{"compound": "SnSiO4", "space_group": "Cmmm", "method": "HSE06", "calculated energy gap [eV]": 4.0}
{"compound": "TiO2(B)", "space_group": "C2/m", "method": "GFN1-xTB (tight binding)", "remark": "doubtful", "hole effective mass mh* harmonically averaged over directions [mₑ]": 3.046, "experimental value": "TiO2 (anatase, I41/amd): hole mass 0.8 m_e"}
{"compound": "Ge2 Ir2 Ni1 Si1", "space_group": "P3m1", "system": "on the lattice of Co2NiGe2Si", "method": "PBEsol", "average DOS within approximately ±0.2 eV of the Fermi level [states/eV per atom]": 0.246}
{"compound": "10H-ZnS", "system": "-3% uniaxial strain along [1-100], other dimensions held", "method": "PBEsol", "calculated energy gap [eV]": 2.1, "experimental value": "unstrained ZnS (phase not stated): band gap 3.7 eV (0 K)"}
{"compound": "HgZnCl4", "system": "sheet", "method": "revPBE", "E_vac − E_VBM [eV]": 7.5}
{"compound": "Bi1 Pt1", "space_group": "Pm-3m", "method": "r²SCAN", "remark": "doubtful: it includes the strain energy of another functional's geometry", "relative total energy (P63/mmc phase taken as zero) [meV/atom]": 301.0}
{"compound": "C1 Ge3 Ti4", "space_group": "P-43m", "method": "LDA", "lowest Γ-point phonon frequency excluding acoustic modes (imaginary reported as negative) [1/cm]": -84.86}
{"compound": "Ba3 O9 Sn1 Ti2", "space_group": "P4/mmm", "system": "-1% biaxial strain in the (100) plane", "method": "PBE", "calculated minimum direct energy gap [eV]": 1.989}
{"compound": "Al6 As5 P1", "space_group": "P3m1", "method": "PBE", "formation enthalpy [eV atom⁻¹]": -0.5}
{"compound": "Ba1 C1 O3", "space_group": "P6_3/mmc", "method": "PBE", "atomic volume [Å^3/atom]": 15, "experimental value": "Ba1 C1 O3 (Pnma): volume 15.19 Å³/atom (diffraction)"}
{"compound": "Se4 Ti1 Zr1", "space_group": "P2/m", "system": "-0.75% biaxial strain in the (100) plane", "method": "PBEsol", "remark": "doubtful", "average DOS within approximately ±0.2 eV of the Fermi level [states/eV per atom]": 0.179}
{"compound": "Cl1 O2 W1", "space_group": "P4/mmm", "method": "LDA", "remark": "doubtful: the k-mesh, or the interpolation on it, may be too coarse", "cell parameter along the c axis [Å]": 4.768, "minimum distance from Cl to its nearest neighbors [Å]": 2.384, "distance from Cl to its farthest first-shell neighbor [Å]": 2.384}
{"compound": "S3 Se2 Sn5", "space_group": "Imm2", "system": "on the lattice of Pb5S3Se2", "method": "PBE", "remark": "doubtful: the gap is so narrow that the bands may be inverted", "hole effective mass mh* harmonically averaged over directions [mₑ]": 0.118}
{"compound": "AlInO3", "space_group": "P63/mmc", "method": "GW (G0W0@PBEsol)", "calculated minimum direct energy gap [eV]": 4.134}
{"compound": "Mo2 S3 Se1", "space_group": "Pmn2_1", "system": "+3% biaxial strain in the (010) plane, other dimensions held", "method": "GFN1-xTB (tight binding)", "remark": "doubtful: it relaxed to a cell whose proportions differ from the given one's by over 8%", "energy relative to the unstrained structure [meV/atom]": 17.81, "⟨σ∥⟩ (tension positive) [GPa]": 4.881}
{"compound": "siderite (FeCO3)", "system": "-1.6% biaxial strain in the (0001) plane", "method": "PBE", "magnetization M [μB/atom]": 0.8}
{"compound": "TiMn2", "space_group": "P63/mmc", "system": "+1.2% biaxial strain in the (0001) plane", "method": "PBE", "atomic volume [Å^3/atom]": 13, "experimental value": "unstrained TiMn2 (P63/mmc): volume 13.27 Å³/atom (diffraction)"}
{"compound": "Sc2Ge2Te5", "space_group": "P-3m1", "system": "-3% biaxial strain in the (0001) plane", "method": "GW (G0W0@PBE)", "calculated minimum direct energy gap [eV]": 1.176}
{"compound": "CuRhAl", "space_group": "Pmmm", "method": "SevenNet-0 (machine-learned potential)", "atomic volume [Å^3/atom]": 16}
{"compound": "9R Li", "space_group": "R-3m", "system": "+1% uniaxial strain along [0001]", "method": "r²SCAN", "atomic volume [Å^3/atom]": 21, "experimental value": "unstrained Li (R-3m): volume 21.06 Å³/atom (20 K, diffraction)"}
{"compound": "ZrTa2RuCo", "space_group": "P4/mmm", "method": "PBE", "magnetization M [μB/atom]": 0.0}
{"compound": "Cd3 Se2 Te1", "space_group": "P6_3mc", "method": "r²SCAN", "ρ [g/cm3]": 5.565, "mean nearest-neighbour distance [Å]": 2.687, "lattice parameter a [Å]": 4.441, "cell parameter along the c axis [Å]": 21.76}
{"compound": "GaAs", "space_group": "P63/mmc", "method": "GFN1-xTB (tight binding)", "atomic volume [Å^3/atom]": 20, "experimental value": "GaAs (F-43m): volume 22.59 Å³/atom (diffraction)"}
{"compound": "Al1 As2 B1", "space_group": "I2_12_12_1", "system": "-1% uniaxial strain along [001]", "method": "MACE-MPA-0 (machine-learned potential)", "energy relative to the unstrained structure [meV/atom]": 0.358, "uniaxial stress (tension positive) [GPa]": -0.618}